HgZn₃S₃Se (P3m1)
functional: PBEsol
theoretical band-gap energy: 0.77 eV

MgZn7O8 (Pm), +1.6% biaxial strain in the (010) plane, other dimensions held
functional: PBE
hole effective mass m_h* harmonically averaged over directions: 0.503 m0
strain energy per atom: 5.007 meV/atom
half-trace of the in-plane stress tensor (compression negative): 4.236 GPa

cesium lithium chromate (F-43m), biaxially strained by +3% in the (111) plane
functional: r2SCAN+rVV10
lowest optical phonon frequency at Γ (imaginary shown as negative): -38.64 cm-1

SnSiO₄ (Pnc2), +3.38% [001]/[010] shear strain
functional: PBEsol
theoretical band-gap energy: 2.03 eV

La₂PtAlGe₂ (Imm2)
functional: PBE
electronic DOS in a window of about ±0.2 eV centered on the Fermi energy: 0.637 states/eV per atom

Pb₂TiSnO₆ (Pmm2), biaxially strained by -0.5% in the (001) plane
functional: LAK
theoretical band-gap energy: 2.66 eV

MgZnO2 (Pmn21), -0.5% biaxial strain in the (001) plane
functional: PBEsol
lowest optical phonon frequency at Γ (imaginary shown as negative): 70.33 cm-1
mean electronic dielectric constant ε_∞: 3.686
direction-averaged n(0): 1.920

Ni₂GaBi (Pmn2₁), -1.5% [001] uniaxial strain
functional: PBEsol
electronic DOS in a window of about ±0.2 eV centered on the Fermi energy: 0.610 states/eV per atom

In₃GaAs₃P (Amm2)
functional: PBEsol
density: 5.332 g cm⁻³
average nearest-neighbor distance ⟨d_NN⟩: 2.505 angstrom
lattice parameter a: 4.188 angstrom
b-axis lattice constant: 8.393 angstrom
lattice constant c: 11.87 angstrom
average distance from the P site to its 4 nearest neighbors: 2.536 angstrom

titanium aluminide (P-6m2), biaxially strained by +0.8% in the (11-20) plane
functional: r2SCAN
remark: without LO-TO splitting
highest phonon wavenumber at q = 0 (without LO–TO splitting): 344 cm-1

In₄GaNAs₄ (I-4m2)
functional: PET-OMAD-S (machine-learned potential)
remark: without LO-TO splitting
highest phonon wavenumber at q = 0 (without LO–TO splitting): 391 cm-1

IrCo2Al (P4/mmm)
functional: PET-OMat-S (machine-learned potential)
formation enthalpy: -0.22 eV/atom

HfNi₂Si₂ (I4/mmm), biaxially strained by +2% in the (100) plane
functional: PBEsol
electronic DOS in a window of about ±0.2 eV centered on the Fermi energy: 0.549 states/eV per atom
strain energy per atom: 8.856 meV/atom
half-trace of the in-plane stress tensor (compression negative): 5.243 GPa

W₃ReSe₈ (P-6m2), under 4.5 GPa
functional: PBE+D3(BJ)
cell volume per atom: 18.4 Å3/atom

C15 ZrFe2 (Fd-3m), -0.75% uniaxial strain along [110]
functional: PBEsol
electronic DOS in a window of about ±0.2 eV centered on the Fermi energy: 0.864 states/eV per atom
degree of spin polarisation around E_F: -14.39 %
largest local spin magnetic moment μ_spin: 1.736 μ_B
strain energy per atom: 0.584 meV/atom
σ (uniaxial, tension positive): -1.585 GPa
expt.: unstrained ZrFe2 (Fd-3m): ordered moment 2.11 μB (single crystal, for Fe, 4.2 K, polarized and unpolarized neutron diffraction)

L12 NbRu3 (Pm-3m), at 2.5 GPa
functional: MACE-MPA-0 (machine-learned potential)
lowest optical phonon frequency at Γ (imaginary shown as negative): 71.82 cm-1